r²SCAN predicts that tetragonal Fe$_{2}$NiAs (I4/mmm) has a unit cell dimension a of 3.529 angstrom, a c lattice constant of 7.814 angstrom, a theoretical density of 8.370 g/cc, an average nearest-neighbor distance ⟨d$_{NN}$⟩ of 2.496 angstrom and a shortest interatomic distance of 2.496 angstrom.
r²SCAN gives a Ni-on-Pt substitution (site 1 of 5) in tetragonal VPt$_{14}$Zn (P4/mmm) (1/28 substitution) a unit cell dimension a of 5.509 angstrom, a c lattice constant of 7.841 angstrom, an average distance from the dopant site to its 12 nearest neighbors of 2.750 angstrom and a lattice volume change on a per-atom basis of -0.697 %.
GGA-PBEsol predicts that a Zr-on-Sc substitution in cubic LaScZn$_{4}$ (F$\bar{4}$3m) (1/4 substitution) has a unit cell dimension a of 7.579 angstrom, an average distance from the dopant site to its 16 nearest neighbors of 3.169 angstrom and a lattice volume change on a per-atom basis of -0.256 %.
HSE predicts that theta-Al$_{2}$O$_{3}$ has a unit cell dimension a of 11.80 angstrom, a b-axis length of 2.908 angstrom and a c lattice constant of 5.614 angstrom. In the lab, Al2O3 (C2/m) shows a = 11.86, c = 5.63 Å (powder, X-ray diffraction, on the paper's own axes).
r²SCAN predicts that perovskite CaNbO$_{3}$ has a unit cell dimension a of 5.652 angstrom, a b-axis length of 7.876 angstrom, a c lattice constant of 5.493 angstrom, a theoretical density of 4.916 g/cc, an average nearest-neighbor distance ⟨d$_{NN}$⟩ of 2.098 angstrom and a shortest interatomic distance of 2.028 angstrom.
GGA-PBEsol gives a slab cut parallel to the (0001) plane of La$_{2}$Pt$_{6}$Zn (~12 Å thick, indexed on the ordered crystal's axes) a unit cell dimension a of 5.624 angstrom, an average nearest-neighbor distance ⟨d$_{NN}$⟩ of 2.628 angstrom and a thickness d from the bottommost to the topmost atom of 9.821 angstrom.
r²SCAN gives a Hg-on-Ga substitution in rhombohedral CuGaSn$_{2}$O$_{6}$ (R3) (1/4 substitution) a unit cell dimension a of 5.374 angstrom, a c lattice constant of 13.94 angstrom, an average distance from the dopant site to its 6 nearest neighbors of 2.377 angstrom and a lattice volume change on a per-atom basis of 2.353 %.
r²SCAN predicts that tetragonal Ti$_{2}$IrCo$_{2}$PtAl$_{2}$ (P$\bar{4}$m2) has a unit cell dimension a of 4.264 angstrom, a c lattice constant of 6.035 angstrom, a theoretical density of 9.910 g/cc, an average nearest-neighbor distance ⟨d$_{NN}$⟩ of 2.603 angstrom and a mean nearest-neighbour (NN) distance of platinum for a coordination number of 8 of 2.624 angstrom.
r²SCAN predicts that a Nb-on-Ag substitution in wurtz-stannite Ag$_{2}$CdSiS$_{4}$ (1/8 substitution) has a unit cell dimension a of 7.596 angstrom, a b-axis length of 7.214 angstrom, a c lattice constant of 6.499 angstrom, an average distance from the dopant site to its 4 nearest neighbors of 2.558 angstrom and a lattice volume change on a per-atom basis of 0.048 %.
r2SCAN+D3(BJ) predicts that a Hg-on-Ga substitution (site 2 of 3) in trigonal In$_{5}$Ga$_{3}$Se$_{5}$S$_{3}$ (P3m1) (16.7% Hg-doped) has a unit cell dimension a of 3.874 angstrom, a c lattice constant of 32.77 angstrom, an average distance from the dopant site to its 4 nearest neighbors of 2.649 angstrom and a lattice volume change on a per-atom basis of 0.505 %.
r2SCAN+rVV10 gives a Ga-on-Cr substitution in tetragonal Cu$_{2}$CrSe$_{4}$ (P$\bar{4}$2m) (1/4 substitution) a unit cell dimension a of 5.424 angstrom, a c lattice constant of 5.290 angstrom, an average distance from the dopant site to its 4 nearest neighbors of 2.431 angstrom and a lattice volume change on a per-atom basis of -0.477 %.
GGA-PBEsol predicts that tetragonal MnFeAl$_{2}$ (I$\bar{4}$m2) has a unit cell dimension a of 3.592 angstrom, a c lattice constant of 7.870 angstrom, a theoretical density of 5.388 g/cc, an average nearest-neighbor distance ⟨d$_{NN}$⟩ of 2.540 angstrom and a shortest interatomic distance of 2.540 angstrom.
GGA-PBEsol predicts that Heusler DyPd2Sn has a unit cell dimension a of 6.689 angstrom. Experimentally, DyPd2Sn (Fm-3m) has a = 6.72 Å (diffraction).
r²SCAN gives orthorhombic Y$_{3}$Ir$_{2}$Pd (Cmmm) a unit cell dimension a of 4.907 angstrom, a b-axis length of 14.71 angstrom and a c lattice constant of 3.384 angstrom.
r²SCAN predicts that tetragonal Ag$_{4}$SnSb (P4/mmm) has a unit cell dimension a of 3.780 angstrom, a c lattice constant of 8.567 angstrom, a theoretical density of 9.116 g/cc, an average nearest-neighbor distance ⟨d$_{NN}$⟩ of 2.842 angstrom and a shortest interatomic distance of 2.829 angstrom.
r²SCAN gives Fe4Co5Ni7 (P2/m) a unit cell dimension a of 5.039 angstrom, a b-axis length of 4.987 angstrom and a c lattice constant of 6.944 angstrom.